Calculated properties

At the LDA level, orthorhombic Zn5S2SeTe2 (C2221, orthorhombic) shows an average electron effective mass of 0.11 m₀.

At the GGA-PBE level, orthorhombic MnAl2Te4 (Fmm2, orthorhombic) shows an average electron effective mass of 0.62 m₀.

According to GGA-PBE, trigonal PbCd2Se3 (P-3m1, trigonal) has an E_form of -0.51 eV per atom.

At the GGA-PBE level, tetragonal CeVO4 (I41/amd, tetragonal) shows a volume per atom of 14.7 Å³/atom. As measured, it has a volume of 14.73 Å³/atom (diffraction).

According to GGA-PBE, hexagonal MnP (P63/mmc, hexagonal) (in the MnAs lattice) has a density of states N(E) averaged over approximately EF ± 0.2 eV of 0.675 states/eV per atom, an avg. Fermi velocity vF of 3.316 10⁵ m/s, a spin polarisation in the vicinity of the Fermi level of -15.78 % and a maximum local spin moment of 2.885 μ_B. Experimentally, unstrained MnP (Pnma) has an ordered moment of 1.29 μB (for Mn, roughly, in the ferromagnetic phase).

According to mBJ, cubic CoCaCr4O8 (F-43m, cubic) (remark: not the ground state) has a maximum local spin moment of 2.805 μ_B.

According to MACE-MPA-0 (machine-learned potential), monoclinic Sn7C (Cm, monoclinic) has an E_form of 0.35 eV per atom.

According to PET-OMat-S (machine-learned potential), trigonal HgCdSe2 (P3m1, trigonal) has a bulk modulus B of 42 GPa.